{"compound": "CuPt-ordered GaAlAs2", "space_group": "R3m", "system": "temperature: 300, mass of: As, mass: 121.8", "method": "Boltzmann equation in the hybrid HSE06, with As's mass set to 121.8", "average lattice thermal conductivity at 300 K from the Boltzmann transport equation (HSE06, mass of one element changed) [W m⁻¹ K⁻¹]": 52.30, "maximum directional κ_lat at T = 300 K from the phonon BTE with HSE06 force constants and an artificial mass for one element [W m⁻¹ K⁻¹]": 54.16, "phonon thermal conductivity κph in the lowest-κ direction at 300 K, from the Boltzmann equation with the HSE06 hybrid functional and a modified mass for one element [W m⁻¹ K⁻¹]": 48.58, "phonon thermal conductivity anisotropy (highest/lowest direction) at 300 K from the Boltzmann equation in HSE06, with mass substitution on one element": 1.11, "directionally averaged lattice thermal conductivity of the isotopically pure crystal at 300 K from the Boltzmann transport equation using HSE06, with an altered atomic mass for one element [W m⁻¹ K⁻¹]": 52.73, "average fractional linewidth Γ/ω at T = 300 K from the HSE06 phonon BTE with a fictitious mass for one atomic species [%]": 0.31}
{"compound": "tetragonal ordered RhIn0.75Ga0.25", "space_group": "P4/mmm, no. 123", "method": "r²SCAN+rVV10", "plasma energy along the a direction [eV]": 4.80, "plasma frequency along the b axis [eV]": 4.80, "plasma frequency along the c axis [eV]": 5.34, "largest principal plasma frequency [eV]": 5.34}
{"compound": "monoclinic VTe2", "space_group": "C2/m, no. 12", "method": "r²SCAN+rVV10", "remark": "the magnetic order is undecided", "magnetization M [μB/atom]": 0.43}
{"compound": "orthorhombic Fe13Tc3", "space_group": "Amm2, no. 38", "system": "(011) slab", "method": "r2SCAN", "specific surface energy [J/m^2]": 2.68}
{"compound": "orthorhombic HgAgSF", "space_group": "Pmma, no. 51", "method": "r2SCAN", "volume per atom [Å^3/atom]": 20.2}
{"compound": "CClF3", "space_group": "Cmc21", "method": "BSE on r²SCAN", "C K-edge XLD [Mb]": 21.10, "energy of the first C K-edge peak below the conduction band minimum (BSE) [eV]": 7.2}
{"compound": "tetragonal Al2BiSe4", "space_group": "P4/nnc, no. 126", "method": "HSE06+D3", "calculated energy gap [eV]": 3.00}
{"compound": "monoclinic Ca2Na2TeO6", "space_group": "C2/m, no. 12", "method": "DD-r²SCANH with spin-orbit coupling", "energy by which the lowest direct gap exceeds the band gap with the DD-r2SCANH functional [eV]": 0.16}
{"compound": "karelianite (V2O3)", "method": "HSE06", "calculated smallest direct gap [eV]": 1.83, "experimental value": "V2O3 (C2/c): band gap = 0.6 eV (at an unstated temperature)"}
{"compound": "monoclinic PbGeTe2", "space_group": "Pm, no. 6", "method": "r²SCAN+rVV10", "calculated density [g/cc]": 6.94, "E_hull (compound itself excluded from the hull) [meV/atom]": 55, "E_coh [eV/atom]": 3.27}
{"compound": "hexagonal Be4IrV", "space_group": "P63mc, no. 186", "method": "r2SCAN", "calculated density [g/cc]": 8.06, "E_hull (compound itself excluded from the hull) [meV/atom]": -34, "E_coh [eV/atom]": 5.01, "electronic density of states at the Fermi level N(EF) [per eV per atom]": 0.34}
{"compound": "Sn3GeO5", "space_group": "P21", "method": "r²SCANh", "electronic dielectric constant": 5.20, "lowest optical phonon frequency at Γ [cm^-1]": 28, "wavenumber of the highest vibrational mode at the Brillouin zone center with TO–LO splitting [cm^-1]": 779}
{"compound": "tetragonal ordered Cu2Cd0.5Zn0.5SnS4", "space_group": "P-42m, no. 111", "method": "r²SCAN+rVV10", "lattice contribution to the thermal conductivity at 300 K, maximized over direction (Boltzmann equation, r2SCAN functional) [W m⁻¹ K⁻¹]": 7.45}
{"compound": "α-GaGeTe", "method": "r²SCAN+D4", "lowest optical phonon frequency at Γ [cm^-1]": 41, "wavenumber of the highest vibrational mode at the Brillouin zone center with TO–LO splitting [cm^-1]": 297, "max. principal static dielectric constant εs": 13.26}
{"compound": "monoclinic ordered CdGeAs0.5P1.5", "space_group": "C2, no. 5", "method": "HSE06", "calculated smallest direct gap [eV]": 1.35, "calculated density [g/cc]": 4.82, "E_hull (compound itself excluded from the hull) [meV/atom]": 4}
{"compound": "orthorhombic GaBr2", "space_group": "Pnna, no. 52", "method": "HSE06", "calculated smallest direct gap [eV]": 4.37, "calculated density [g/cc]": 3.45, "E_hull (compound itself excluded from the hull) [meV/atom]": 18, "experimental value": "GaBr2 (phase not stated): density = 3.46 g/cm³"}
{"compound": "orthorhombic Nb3Ti2B6", "space_group": "Cmmm, no. 65", "method": "phonons alone in PBEsol, at 300 K", "electron mean free path at 300 K [nm]": 19.8}
{"compound": "brownmillerite-type In2Sr2O5", "method": "phonons at Γ and the response to a field (r²SCAN)", "DC dielectric constant specified in the AMSET settings": 13.0, "effective energy of the polar optical phonons [meV]": 53}
{"compound": "Y2CTe", "space_group": "R-3m", "system": "(10-14) surface", "method": "r2SCAN", "specific surface energy [J/m^2]": 0.60}
{"compound": "orthorhombic SnTaTi2", "space_group": "Cmcm, no. 63", "system": "(130) slab", "method": "r2SCAN", "electron work function [eV]": 4.01}
{"compound": "La4Sn2O", "space_group": "I4/mmm", "method": "r2SCAN", "volume per atom [Å^3/atom]": 30.1}
{"compound": "orthorhombic Sn2Y", "space_group": "Cmcm, no. 63", "system": "(021) slab", "method": "r2SCAN", "specific surface energy [J/m^2]": 0.89}
{"compound": "β-TiAl2O5", "space_group": "Cmcm, no. 63", "method": "r2SCAN", "lattice contribution to the thermal conductivity at 300 K, maximized over direction (Boltzmann equation, r2SCAN functional) [W m⁻¹ K⁻¹]": 13.27}
{"compound": "orthorhombic AlCo6Mn5", "space_group": "Cmmm, no. 65", "method": "r2SCAN", "ΔHf [eV/atom]": -0.20}